At the QSGW with the vertex level, LiTaO2 (P63/mmc) shows a band gap by QSGW with the vertex of 2.97 eV and a least direct gap by QSGW with the vertex of 2.97 eV. As measured, In0.5Ga1.5O3 (alloy) has a band gap of 4.55 eV (PLD film). As measured, In0.5Ga1.5O3 (alloy, monoclinic beta-Ga2O3 type (dominant), C2/m) has a band gap of 4.55 eV (film). At the QSGW with the vertex level, ordered In0.5Ga1.5O3 (P-1, triclinic) shows a band gap by QSGW with the vertex of 5.37 eV and a least direct gap by QSGW with the vertex of 5.40 eV. Measurements on Ga0.75Al0.25N (alloy, P63mc) find a band gap of 3.95 eV (film, 106 nm, 300 K, spectroscopic ellipsometry). At the QSGW with the vertex level, ordered Ga0.75Al0.25N (Pm, monoclinic) shows a band gap by QSGW with the vertex of 4.46 eV and a least direct gap by QSGW with the vertex of 4.46 eV. According to QSGW with the vertex, SnGa4O8 (C2/m, monoclinic) has a band gap by QSGW with the vertex of 5.82 eV and a least direct gap by QSGW with the vertex of 5.87 eV.